First-principles data

Formula  Space group  Case  Method  Remark  Calculated energy gap [eV]  measured
MoCr3O8  #65  at p = 1.5 GPa  PBEsol  -  0.00  -
BaPbO3  Imma  +0.5% uniaxial strain along [100]  GLLB-SC  -  0.44  -
Pb2ZrSnO6  #160  -  HSE06@PBE  doubtful: the step to a band edge, which was taken from another method's bands, may not hold here  4.40  -
WMo2  #164  (0001)-plane biaxial strain: +0.5%  r2SCAN  -  0.00  -
orthorhombic La2TiO5  -  (010)-plane biaxial strain: -2%  r2SCAN0  -  6.32  -
Ga3P2N  #9  -  HSE06@PBE  -  1.98  -
SnSSe  #186  (0001)-plane biaxial strain: -0.75%  PBE+D3(BJ)  -  0.58  SnSSe (alloy, P-3m1): band gap 1.59 eV (nanostructure, diffuse reflectance)
WTiO4  Cmmm  at 2 GPa  optB88-vdW  -  0.00  -
BiRuO3  R3c  +2.4% uniaxial strain along [0001]  PBEsol  -  0.00  -
PbBr2  -  two-dimensional crystal  PBE  -  2.77  -
BaAg2GeS4  I-42m  +3% biaxial strain in the (001) plane, other dimensions held  LAK  -  1.11  unstrained BaAg2GeS4 (tetragonal, I-42m): band gap 2.12 eV
MgMnSeTe  #25  -  MS2  -  1.92  -